First-principles data

We ran DFT (PBEsol) on SnAuNi (I4/mmm, #139) (under uniaxial strain of +0.75% in the [100] direction) and found that its atomic volume is 17.0 Å^3/atom. We ran DFT (LDA) on Pd3AuSn2 (P-3m1) and found that its atomic volume is 16.7 Å^3/atom. When Au3Na2KSbP (R3m, #160) is calculated with SCAN, the atomic volume is 24.4 Å^3/atom. We ran PET-OMat-S (machine-learned potential) on stannite InCuZn2S4 (I-42m, #121) and found that its atomic volume is 20.9 Å^3/atom. We ran hybrid DFT (HSE06) on chalcopyrite-ordered GaInAs2 and found that its atomic volume is 25.6 Å^3/atom. When stranskiite (Zn2CuAs2O8) is calculated with MACE-MPA-0 (machine-learned potential), the atomic volume is 12.8 Å^3/atom. Experiment gives it a volume of 12.04 Å³/atom (diffraction). We ran DFT (r2SCAN) on Zn4MgSSe4 (R3m, #160) (at 3 GPa) and found that its atomic volume is 21.8 Å^3/atom. When VTiN (P3m1, #156) is calculated with hybrid DFT (HSE06), the atomic volume is 11.0 Å^3/atom. We ran HISS on In2C (P6_3/mmc, #194) and found that its atomic volume is 18.3 Å^3/atom. When AgCsO2 (Pmmm, #47) is calculated with DFT (LDA), the atomic volume is 18.0 Å^3/atom. When AlRuCl6 (R-3m, #166) (under uniaxial strain of +2% in the [0001] direction) is calculated with r²SCAN+rVV10 (remark: not the ground state), the atomic volume is 30.5 Å^3/atom. When AlInSb2 (P3m1, #156) (under biaxial strain of -1.5% in the (0001) plane) is calculated with DFT (r2SCAN), the atomic volume is 31.5 Å^3/atom. When Ir2Sc3YMg4 (Amm2, #38) is calculated with hybrid DFT (HSE06), the atomic volume is 21.6 Å^3/atom. When VCdCu2S2Se2 (Fmm2, #42) is calculated with DFT (r2SCAN), the atomic volume is 21.2 Å^3/atom. When La3Se2SF3 (R32, #155) is calculated with PET-MAD-S 1.6+D3(BJ) (machine-learned potential), the atomic volume is 20.6 Å^3/atom. When ZrTi4N4 (I4/m, #87) (under biaxial strain of -4.5% in the (001) plane) is calculated with MACE-MPA-0 (machine-learned potential), the atomic volume is 10.5 Å^3/atom. We ran DFT (PBEsol) on BaSi6N8O (Imm2, #44) and found that its atomic volume is 12.0 Å^3/atom. We ran DFT (r2SCAN) on InSc3Hf5 (Fmm2, #42) and found that its atomic volume is 22.6 Å^3/atom. We ran PET-OMat-S (machine-learned potential) on monoclinic TaBiBa2O6 (under uniaxial strain of -2% in the [001] direction) and found that its atomic volume is 16.1 Å^3/atom. When Hg4ZnSe2Te3 (R3m) (-1% biaxial strain in the (11-20) plane) is calculated with DFT (PBEsol), the atomic volume is 30.6 Å^3/atom. When Ba2AgCuP2 (P-6m2) is calculated with hybrid DFT (HSE06), the atomic volume is 25.0 Å^3/atom. When AgYPbS2Se (Cmcm, #63) is calculated with r²SCAN+rVV10+SOC, the atomic volume is 23.6 Å^3/atom. We ran DFT (PBEsol) on antifluorite Li2O (under biaxial strain of -1.5% in the (110) plane) and found that its atomic volume is 7.8 Å^3/atom. As measured, unstrained Li2O (Fm-3m) has a volume of 8.22 Å³/atom (diffraction). When PdNaO6Br (P312, #149) is calculated with DFT (r2SCAN), the atomic volume is 12.3 Å^3/atom. We ran DFT (r2SCAN) on MgAs2 (P21/m) and found that its atomic volume is 21.9 Å^3/atom. When Zn4HgMg3S8 (P3m1, #156) is calculated with PET-MAD-S 1.6 (machine-learned potential), the atomic volume is 21.5 Å^3/atom. We ran vdW-DF-cx on Pt2MgSrSi2 (P-3m1, #164) and found that its atomic volume is 19.2 Å^3/atom. When TlS3Cl (R3m) is calculated with DFT (PBEsol), the atomic volume is 27.5 Å^3/atom. When Mo5Nb3 (Cmmm, #65) is calculated with DFT (r2SCAN), the atomic volume is 16.4 Å^3/atom. We ran r²SCAN+SOC on PbRh4Sr4Si3 (I4mm, #107) and found that its atomic volume is 25.6 Å^3/atom. When Sc4PSe3 (Pm-3m, #221) (under biaxial strain of -2% in the (111) plane) is calculated with TM, the atomic volume is 19.3 Å^3/atom. We ran PET-MAD-S 1.6+D3(BJ) (machine-learned potential) on SiO2 (I-4, #82) and found that its atomic volume is 15.5 Å^3/atom. Experiment gives SiO2 (P3121) a volume of 12.58 Å³/atom (diffraction).